Computed values

Crystal & Space group & Method & Formation energy [eV atom⁻¹] & measured \\
\hline
Hf3IrAu2Al3 & P-62m & DFT-r2SCAN & -0.82 & - \\
Nb2C & P-3m1 & DFT-r2SCAN & -0.58 & Nb2C (α, orthorhombic): formation enthalpy -186.3 kJ/mol \\
Na2CuAlSb2 & Ibam & r2SCAN+rVV10 & -0.35 & - \\
TiMoB4 & Cmcm & DFT-r2SCAN & -0.73 & - \\
Sr2CaNbSb3O & Pnma & DFT-r2SCAN & -1.41 & - \\
CsSnICl2 & Pmc21 & r2SCAN+rVV10 & -1.48 & - \\
KH$_3$F$_4$ & R-3c & DFT-r2SCAN & -2.08 & formation enthalpy -1577 kJ/mol (298.15 K, National Bureau of Standards evaluated thermochemical data) \\
Li$_2$PdSi$_2$ & I4$_1$/amd & DFT-r2SCAN & -0.39 & - \\
HfAu$_2$Zn & P4/mmm & DFT-r2SCAN & -0.39 & - \\
Li3HgCd2Sb3 & I-4m2 & r2SCANh & -0.46 & - \\
AcNbO3 & Imma & DFT-PBEsol & -2.84 & - \\
CaAlSi & I4$_1$md & r2SCAN+rVV10 & -0.44 & - \\
Mg$_2$TiPd$_3$ & P-3m1 & DFT-PBEsol & -0.62 & - \\
Cu$_3$BO$_3$ & R32 & DFT-HSE06 & -1.02 & - \\
LiIrPtAl & R3m & DFT-r2SCAN & -0.80 & - \\
BaAcTl$_2$ & P4/mmm & DFT-r2SCAN & -0.51 & - \\